Computed values

When Gd₃AlO (space group P-4m2, #115) (at 1.5 GPa) is calculated with HSE12s, the calculated band gap is 0.0 eV.

We ran r2SCAN meta-GGA on Ti3MoN4 (space group R-3m) (+1% biaxial strain in the (0001) plane) and found that its lattice constant a is 3.025 Å, its lattice constant c is 29.57 Å, its density is 6.285 g/cm³, its mean distance to the nearest neighbour is 2.124 Å, its shortest distance from Ti to its first shell of neighbours is 2.106 Å and its longest distance from Ti to its first shell of neighbours is 2.135 Å.

When Ti₅P₆ (space group Cmmm, #65) is calculated with MACE-MPA-0 (machine-learned potential), the volume is 15 Å³ per atom.

When Be₂Zn₃SSe₄ (space group R3m, #160) is calculated with r2SCAN meta-GGA, the volume is 20 Å³ per atom.

When FeCo₉Pt₂ (space group P3m1, #156) is calculated with r2SCAN meta-GGA (remark: without LO-TO splitting), the highest zone-center phonon is 306 cm⁻¹.

We ran r2SCAN meta-GGA on TlHBr₂ (space group I4/mcm, #140) and found that its electron effective mass is 0.31 electron masses.

We ran r2SCAN meta-GGA on LuNbSe₄ (space group C2/c, #15) (+1% biaxial strain in (001), no Poisson relaxation) and found that its energy relative to the unstrained cell is 1.671 meV/atom and its mean in-plane stress, positive in tension is 1.282 GPa.

We ran r2SCAN meta-GGA on LaZnAlGaSn (space group P4mm, #99) and found that its formation energy is -0.4 eV per atom.

When Mg₂Cd₃Se₃Te₂ (space group R3m, #160) is calculated with r²SCAN+D3(BJ), the hole mass (harmonic mean over directions) is 0.350 m_e.

We ran PBE0-1/3 on C₅H₅NTe₃ (space group P-1, #2) (at 3 GPa) (remark: doubtful) and found that its calculated smallest direct gap is 1.935 eV.

We ran SCAN on NaBiCl6 (space group R-3m) and found that its calculated band gap is 0.8 eV.

When Sr₂LuFeO₆ (space group Fm-3m, #225) ((001) biaxial strain, ε = +1%) is calculated with DFT (PBEsol) (remark: not the ground state), the largest spin moment on one atom is 2.344 μB, the energy relative to the unstrained cell is 2.272 meV/atom and the mean in-plane stress, positive in tension is 3.194 GPa.

When RuNi₅Si₆ (space group Pmm2, #25) is calculated with mBEEF, the volume is 11 Å³ per atom.

We ran HSE06 hybrid DFT on Pd₂Pt₆In (space group Imm2, #44) and found that its volume is 15 Å³ per atom.

We ran r2SCAN meta-GGA on Ba₄PBiSe (space group I4mm, #107) and found that its formation energy is -1.3 eV per atom.

We ran DFT (PBEsol) on Cs₂TaOI₅ (space group I4mm, #107) and found that its calculated smallest direct gap is 0.976 eV.

When Hf3ZrO8 (space group P-4m2) is calculated with r2SCAN meta-GGA, the volume is 11 Å³ per atom.

When Ga₂Al₅P₇ (space group R3m, #160) (-1% uniaxial strain parallel to [11-20]) is calculated with DFT (PBEsol), the calculated smallest direct gap is 1.956 eV.

When PbCdSn₂Te₄ (space group P2/m, #10) is calculated with r2SCAN meta-GGA, the lattice constant a is 7.740 Å, the lattice constant b is 4.493 Å, the lattice constant c is 7.783 Å, the density is 6.946 g/cm³, the mean distance to the nearest neighbour is 3.142 Å and the β of the conventional cell is 109.5 °.

When InSnSe (space group R-3m) is calculated with optPBE-vdW, the formation energy is -0.3 eV per atom.

When BaCaGeS4 (space group P21/m) (-3% uniaxial strain along [100]) is calculated with GW (G0W0@r²SCAN), the calculated smallest direct gap is 4.433 eV.

We ran r2SCAN meta-GGA on Mn₃AsCl₂Br (space group Pm, #6) (lattice parameters set to Cd₃AsCl₂Br values) and found that its largest spin moment on one atom is 4.533 μB.

When WMoSSe₂Te (space group P3m1, #156) is calculated with rev-vdW-DF2, the formation energy is -0.5 eV per atom.

We ran r²SCAN+rVV10 on As₂Se₃ (space group Pnma, #62) and found that its hole mass (harmonic mean over directions) is 0.764 m_e.

When KHg₄Bi₃ (space group P4/mmm, #123) ((001) biaxial strain, ε = -3%) is calculated with r2SCAN meta-GGA, the volume is 32 Å³ per atom.

We ran HSE06 hybrid DFT on VPdAu (space group Pmmm) and found that its density of states within about 0.2 eV of the Fermi level is 0.400 states/eV per atom.

We ran r²SCAN+D3(BJ) on WMoSSe3 (space group Pm) and found that its shortest distance from Mo to its first shell of neighbours is 2.410 Å and its longest distance from Mo to its first shell of neighbours is 2.538 Å.

We ran PET-OMat-S (machine-learned potential) on MnFe3B4 (space group Pmm2) and found that its shear modulus (Hill average) is 155.1 GPa, its Young's modulus (Hill average) is 385.4 GPa, its Poisson's ratio (Hill average) is 0.242, its longitudinal speed of sound in a polycrystal is 8.166 km/s, its transverse speed of sound in a polycrystal is 4.763 km/s and its elastic Debye temperature is 784.3 K.

We ran PET-MAD-S 1.6+D3(BJ) (machine-learned potential) on C₂₀H₁₈ (space group C2, #5) and found that its volume is 9 Å³ per atom. Experimentally, C20H18 (C2) has a volume of 9.16 Å³/atom (130 K, diffraction).

When TaCo5 (space group C2/m) is calculated with DFT (PBEsol), the magnetic moment is 0.8 μB per atom.

We ran r²SCAN+rVV10+SOC on CaY₂Au₂AgIn₃ (space group Ima2, #46) (remark: doubtful: it includes the strain energy of another functional's geometry) and found that its formation energy is -0.8 eV per atom.

When Zn₂Al (space group Immm, #71) is calculated with DFT-LDA, the density of states within about 0.2 eV of the Fermi level is 0.315 states/eV per atom.